Formula  Symmetry  System  experimental value  Method  Remark  Volume per atom [A^3/atom]
AlCu  Pm-3m  -  AlCu (C2/m): volume 14.03 Å³/atom (diffraction)  r²SCAN  -  13
hexagonal LaCl3  P63/m  -  -  PBE  -  27
AgScO2  P4/mmm  -  -  LDA  -  13
LaLuTaNbO8  P2  +1% biaxial strain in the (010) plane  -  r²SCAN  -  13
Zn2AsI  R3m  +1% biaxial strain in the (0001) plane  -  PET-OMat-S (machine-learned potential)  doubtful: it relaxed to a cell whose proportions differ from the given one's by over 8%  31
BaPbZr2O6  Amm2  -  -  PET-OMat-S (machine-learned potential)  -  15
fcc Ti  -  -  Ti (P63/mmc): volume 17.64 Å³/atom (diffraction)  PBEsol  -  17
PdPt3Ge2Si2  Pm  -  -  MACE-MPA-0 (machine-learned potential)  -  16
InGaAl2Sb4  Cm  -  -  r²SCAN  -  31
Cd5HgS5Se  P3m1  -  -  PBEsol  -  25
Sn5SiGe6  P3m1  -2% biaxial strain in the (11-20) plane  -  GFN1-xTB (tight binding)  -  27
AgGaO2  P4/mmm  -  AgGaO2 (Pna21): volume 13.59 Å³/atom (293 K, diffraction)  vdW-DF-C09  -  13
InGa3Te4  P3m1  -  -  PBE+D3(BJ)  -  31
B2 AlRu  Pm-3m  -  volume 13.39 Å³/atom (diffraction)  PBE  -  14
trigonal Se  P3121  biaxial ε∥ = +1%, (0001) plane  unstrained Se (P3121): volume 26.10 Å³/atom (diffraction)  rVV10  -  27
ZnSiN2  P21/c  biaxial ε∥ = -1.5%, (001) plane  -  LDA  -  10
NaCl-type CdS  -  -  CdS (F-43m): volume 24.81 Å³/atom (diffraction)  PBE  -  21
Li2BeSiO4  Pc  +1.5% uniaxial strain along [010]  unstrained Li2BeSiO4 (Pc): volume 8.88 Å³/atom (diffraction)  PBEsol  -  9
NbMoS3Se  P3m1  -  -  rev-vdW-DF2  -  20
CsScMo2O8  P-3m1  under uniaxial strain of +1% in the [1-100] direction  -  CHGNet 0.3.0 (machine-learned potential)  -  21
Ni2GaBi  Pmn21  +0.8% biaxial strain in the (001) plane  -  MACE-MPA-0 (machine-learned potential)  -  16
HfVSe4  Cmmm  -  -  PBEsol  -  23
Al3O4  Imma  -  -  PBE  -  10
La2Bi  I4/mmm  -  -  MACE-MPA-0 (machine-learned potential)  -  34